ordered Si0.5Ge0.5 (space group P21, monoclinic); DFT-PBEsol; volume: 19.0 Å³/atom
SrH2PbO2BrCl (space group Cm), +3% uniaxial strain along [100]; DFT-r2SCAN (remark: without LO-TO splitting); top optical phonon: 3759 cm-1
Eu2FeH6 (space group Fm-3m, cubic), ε_biax = -0.5% in the (001) plane; DFT-r2SCAN; net moment: 1.56 μB/atom
KGaO2 (space group I-42d); DFT-r2SCAN; volume: 15.1 Å³/atom; vs observed: KGaO2 (Pbca): volume 15.07 Å³/atom (diffraction)
IrB (space group P-6m2, hexagonal); SCAN; volume: 10.5 Å³/atom
BaSn2O3 (space group C2/c, monoclinic); DFT-PBEsol; bulk modulus: 44 GPa
ZrTaAs2 (space group P-6m2, hexagonal); DFT-HSE06; volume: 18.9 Å³/atom
TaNbCo3Ag (space group R3m, rhombohedral); SevenNet-l3i5 (machine-learned potential); volume: 14.3 Å³/atom
Ti2CoGa (space group F-43m, cubic); DFT-PBEsol; net moment: 0.50 μB/atom
ZnTe (space group P6422, hexagonal), [0001]–[1-100] shear strain: +2.25%; DFT-r2SCAN; energy relative to the unstrained cell: 1.299 meV/atom; shear stress: 0.714 GPa
CuAsS (space group P-3m1, trigonal), ε_biax = -2.4% in the (10-10) plane; HISS; calculated band gap: 0.00 eV
YAgS2 (space group P3m1, trigonal); TASK; hole mass (harmonic mean over directions): 1.091 m_e